DFT results

| compound | space group | system | functional | remark | result | expt. |
|---|---|---|---|---|---|---|
| C1 Si3 | P3m1 | - | PBEsol | - | bulk modulus B_0 108 GPa | - |
| CsBr | Pm-3m | on the lattice of TlBr | B3LYP | - | calculated direct gap E_g,dir 5.950 eV | unstrained CsBr (CsCl type, Pm-3m): band gap = 7.3 eV (mostly low-temperature values) |
| Ge1 Hg1 Ni4 | P-6m2 | - | PBEsol | - | enthalpy of formation -0.02 eV per atom | - |
| In1 Te1 | P6_3/mmc | - | LDA | doubtful: the gap is so narrow that the bands may be crossed or inverted | calculated VBM–CBM gap 0.14 eV | In1 Te1 (P63/mmc): band gap = 2.1 eV (film, 1 layer, scanning tunnelling spectroscopy) |
| PbSi3Ge4 | Amm2 | +2.25% shear strain between [001] and [010] | PBE | - | calculated VBM–CBM gap 0.00 eV | - |
| Na4HgP2 | R-3m | - | LDA | - | calculated direct gap E_g,dir 1.000 eV | - |
| F9 Lu1 Sc2 | Cmmm | - | PBEsol | - | enthalpy of formation -3.98 eV per atom | - |
| spinel Mg2VO4 | - | spins ferromagnetic | r2SCAN | doubtful: the average over energy may be far from the value at the Fermi level itself, and can even change the other way | electronic density of states near the Fermi level (within about 0.4 eV) 0.365 states/eV per atom | - |
| As2 La1 Ru2 | I4/mmm | - | PET-OMAD-S (machine-learned potential) | - | volume per atom 18.3 Å³ per atom | - |
| Ag1 Cu3 Ni2 Sn2 | R3m | - | MACE-MPA-0 (machine-learned potential) | without LO-TO splitting | highest phonon wavenumber at q = 0 (without LO–TO splitting) 193 cm^-1 | - |
| Mg1 S3 Se1 Zn3 | R3m | +1.5% uniaxial strain along [1-100], other dimensions held | PBEsol | - | harmonic mean of the directional hole effective masses 0.380 m_0; energy difference ΔE with respect to the unstrained lattice 1.454 meV atom⁻¹; σ_uniaxial (tensile > 0) 1.679 GPa | - |
| Ba3 O9 Ti2 Zr1 | Amm2 | +2% biaxial strain in the (001) plane | PET-OMAD-S (machine-learned potential) | - | volume per atom 13.6 Å³ per atom | - |
| LaAlO3 | R3 | - | PBE | - | calculated VBM–CBM gap 4.07 eV | LaAlO3 (perovskite, R-3c): band gap = 5.6 eV |
| V2Se3Te | P3m1 | - | PBE+D3(BJ) | - | volumetric mass density 6.438 g/cm^3; mean nearest-neighbor separation 2.508 Å; unit-cell edge length a 3.373 Å; cell parameter along the c axis 12.21 Å; average nearest-neighbor distance at the 6-coordinate V site 2.527 Å | - |
| In1 Na1 O2 | R-3m | +0.8% biaxial strain in the (0001) plane | GLLB-SC | - | calculated VBM–CBM gap 4.18 eV | unstrained In1 Na1 O2 (R-3m): band gap = 3.9 eV (powder) |
| C2 Nb1 V1 | P-6m2 | - | PBE | - | enthalpy of formation -0.43 eV per atom | - |
| Cl1 Mg2 P1 | P-6m2 | - | LDA | - | calculated VBM–CBM gap 0.71 eV | - |
| Al4GeO8 | C2/m | - | LAK | - | calculated VBM–CBM gap 4.95 eV | - |
| In1 O3 Sc1 | R32 | +2% biaxial strain in the (0001) plane | optB86b-vdW | - | conduction-band effective mass 0.35 m_0 | - |
| Ta2VMoP4 | Pm | +2% uniaxial strain along [010], other dimensions held | PBE | - | mean nearest-neighbor separation 2.454 Å; shortest P–X distance (X in the first shell) 2.414 Å; maximum first-shell P–neighbour separation r_max 3.009 Å | - |
| Co4 Hf1 Si4 Zr1 | Cmmm | -1.5% biaxial strain in the (001) plane | PET-OMat-S (machine-learned potential) | - | energy difference ΔE with respect to the unstrained lattice 7.343 meV atom⁻¹; avg. in-plane stress (+ = tension) -5.956 GPa | - |
| N8 Si5 Zr1 | I-4 | - | PBE | - | calculated VBM–CBM gap 3.43 eV | - |
| S4 Sn1 Zr1 | P-3m1 | on the lattice of ZrSnSe4 | PBE+D3(BJ) | - | mean nearest-neighbor separation 2.608 Å; average nearest-neighbor distance at the 3-coordinate S site 2.608 Å | - |
| Al1 Ga1 O3 | Cm | +1.5% biaxial strain in the (100) plane, other dimensions held | PBEsol | - | harmonic mean of the directional hole effective masses 3.760 m_0; energy difference ΔE with respect to the unstrained lattice 5.432 meV atom⁻¹; avg. in-plane stress (+ = tension) 6.060 GPa | - |